compound	symmetry	functional	result	experimental value
tetragonal CdLi₂SiS₄	I4̄2m	hybrid DFT (HSE06)	theoretical min. direct gap 2.48 eV; theoretical E_gap with SO coupling 2.43 eV	CdLi2SiS4 (orthorhombic, Pmn21): band gap 3.76 eV
rock-salt yttrium nitride	-	hybrid DFT (HSE06)	theoretical min. direct gap 1.56 eV	smallest direct gap 1.45 eV (powder, optical absorption edge)